{"compound": "TlH₃S₂", "space_group": "Pmc2₁", "method": "r2SCAN+rVV10", "density [g/cm³]": 3.86, "energy of cohesion [eV per atom]": 2.79}
{"compound": "delafossite CuRhO₂", "space_group": "R3̄m", "system": "temperature: 300", "method": "r2SCAN", "max. principal κL (300 K, BTE, r2SCAN) [W m⁻¹ K⁻¹]": 79.42, "Tr(κL)/3 of the isotopically pure material at room temperature (BTE, r2SCAN functional) [W m⁻¹ K⁻¹]": 81.08, "relative weight of four-phonon processes in the scattering of heat-conducting phonons at room temperature (r2SCAN Boltzmann transport) [%]": 20, "thermal-conductivity-weighted median phonon mean free path at room temperature from r2SCAN BTE calculations [nm]": 106.7}
{"compound": "BiAuO₂", "space_group": "Cmcm", "method": "r2SCAN", "net magnetic moment μ [μB per atom]": 0.0}
{"compound": "SrHg₂IF", "space_group": "P4/nmm", "method": "r2SCAN+rVV10", "average volume per atom [Å^3/atom]": 28}
{"compound": "LaMgIn", "space_group": "P6̄2m", "method": "r2SCAN", "average volume per atom [Å^3/atom]": 29}
{"compound": "Cs4Cu2PdS6", "space_group": "C2/m", "method": "r2SCANh", "calculated Eg [eV]": 1.4}
{"compound": "BiGeSbO₆", "space_group": "P312", "method": "r2SCAN", "average volume per atom [Å^3/atom]": 13}
{"compound": "YAgS₂", "space_group": "R3̄m", "method": "r2SCAN", "high-frequency dielectric constant": 6.79, "min. optical phonon freq. [cm-1]": 40, "highest zone-centre phonon wavenumber with the longitudinal-optical (LO) correction [cm-1]": 307, "vibrational frequency of silver moving in phase with its own copies [cm-1]": 45}
{"compound": "BaBeSiO₄", "space_group": "P31c", "method": "r2SCAN+rVV10", "net magnetic moment μ [μB per atom]": 0.0}
{"compound": "Na2SO4", "space_group": "C2", "method": "r2SCAN", "remark": "without LO-TO splitting", "maximum zone-center phonon frequency (no LO-TO splitting) [cm-1]": 1141, "expt.": "Na2SO4 (thenardite, Fddd): highest zone-centre phonon 1154 cm⁻¹ (Raman spectroscopy)"}
{"compound": "ZrVO₃(PO₄)", "space_group": "R3̄", "method": "r2SCAN", "remark": "without LO-TO splitting", "maximum zone-center phonon frequency (no LO-TO splitting) [cm-1]": 1220}
{"compound": "Hg₄ZrCl₅", "space_group": "Cmmm", "method": "r2SCAN+D4", "net magnetic moment μ [μB per atom]": 0.0}
{"compound": "NbNi4", "space_group": "I4/m", "method": "PBE", "net magnetic moment μ [μB per atom]": 0.0}
{"compound": "shandite-type Ni3Sn2S2", "space_group": "R-3m", "method": "r2SCAN+rVV10", "formation energy per atom [eV per atom]": -0.4}
{"compound": "CuInCl₄", "space_group": "I4̄", "method": "rev-vdW-DF2", "calculated Eg [eV]": 1.1}
{"compound": "KCaBi", "space_group": "Pnma", "method": "r2SCAN", "net magnetic moment μ [μB per atom]": 0.0}